Computed values

According to r²SCAN+U, Co(NO$_3$)$_2$·2H$_2$O (space group No. 14) has a maximum atomic magnetic moment μ$_{max}$ of 2.62 Bohr magnetons, a magnetization of 0.00 T and an energetic preference for ferromagnetism over the lowest-lying alternative ordering of -6 meV per magnetic atom.

At the PBEsol level, PtPdNb$_6$ (space group No. 200) shows a V/N of 16.9 Å3/atom.

At the PBEsol level, a (001)-oriented surface of InPd$_4$Si (space group No. 62) shows an E$_{vac}$ − E$_F$ of 4.63 eV.

At the r²SCAN+DMFT at 600 K level, Ni$_3$CuO$_6$ (space group No. 2) (double counting: following, bands: r2scan, kelvin: 600) shows a magnetic-ion character at the poorer band edge in DMFT, set to 0 if gapless or if a wide band determines the gap of 0.00 %.

At the r2SCAN level, a (100)-oriented surface of TiLi$_5$As$_3$ (space group No. 15) shows an ionization energy of 4.23 eV.

According to HSE06, CdCrO$_5$P (space group No. 15) has a V/N of 11.3 Å3/atom.

According to r²SCAN+rVV10, a (110)-oriented surface of chalcopyrite AlAgTe$_2$ has a surface formation energy of 0.43 J/m2.

At the HSE06 level, BaICl (space group Pnma) shows a computed bandgap of 5.45 eV.

According to r2SCAN, a (100)-oriented surface of Ni$_2$GeP (space group No. 57) (spin-unpolarized) has an E$_{vac}$ − E$_F$ of 4.85 eV.

At the rev-vdW-DF2 level, InSiTe$_3$ (space group No. 148) shows a heat of formation of -0.19 eV atom⁻¹.

According to PBEsol, a (01-18)-oriented surface of ordered Zr$_{0.75}$Ti$_{0.25}$N (space group No. 166) has an E$_{vac}$ − E$_F$ of 2.48 eV.

At the rev-vdW-DF2 level, InBi$_3$S$_6$ (space group No. 11) shows a density ρ of 6.32 g/cc and a formation energy with respect to competing phases of 38 meV per atom.

At the r²SCAN+rVV10 level, the (001) surface of BaCaMgAs2 (space group Cmc21) (remark: may be polar) shows a surface formation energy of 0.76 J/m2.

According to r2SCAN, RuCoSrO$_5$ (space group No. 15) has a density ρ of 5.30 g/cc, a formation energy with respect to competing phases of 41 meV per atom and a cohesive energy per atom of 5.12 eV atom⁻¹.

According to r²SCAN+U, RuMn$_2$Ba$_3$O$_9$ (space group No. 12) has a computed direct gap E$_g$^dir of 0.61 eV.

At the r²SCAN+rVV10 level, β-GaO(OH) (space group Pmn21) shows a V/N of 7.8 Å3/atom. When GaO(OH) (Pnma) is measured, the volume is 8.22 Å³/atom (293 K, diffraction).